DFT results

P substituting for S (site 2 of 2) in SnSSe (space group P3m1) (1 in 8) was studied in PBE+D3(BJ), where its substitution energy equals 1.86 eV. Within MACE-MPA-0+D3(BJ) (machine-learned potential), CdBiO2Cl (space group P21/m) is found to have a volume of 19.1 Å³ per atom. Experiment gives it a volume of 18.65 Å³/atom (293 K, diffraction). The (10-10) surface of wurtzite AlSb (space group P63mc) (7.6 Å film) was studied in DFT-PBE, where its electron affinity equals 3.82 eV. In the lab, AlSb (zincblende, F-43m) shows an electron affinity of 3.64 eV (298 K). Within PET-OMAD-S (machine-learned potential), InGaAlN3 (space group P3m1) is found to have an elastic constant C44 of 64.64 GPa, a Poisson's ratio (Hill average) of 0.294, a Vickers hardness (empirical estimate) of 11.85 GPa, a longitudinal speed of sound in a polycrystal of 6.895 km/s, a transverse speed of sound in a polycrystal of 3.723 km/s and an elastic Debye temperature of 534.5 K. A neutral N-on-P antisite in Ga4PN3 (space group P-43m) (64-atom cell, from the pure elements) was studied in DFT-r2SCAN, where its defect formation energy equals -1.59 eV. Within revTPSS, YScAl3N5 (space group Cm) is found to have a hole mass (harmonic mean over directions) of 0.559 m_e. the La3Sc (100) surface (space group Imm2) (5.4 Å thick) was studied in DFT-PBEsol, where its work function equals 2.87 eV. The (10-10) surface of Nb2CO (space group R-3m) (3.7 Å film) was studied in DFT-PBE, where its surface energy equals 1.88 J/m².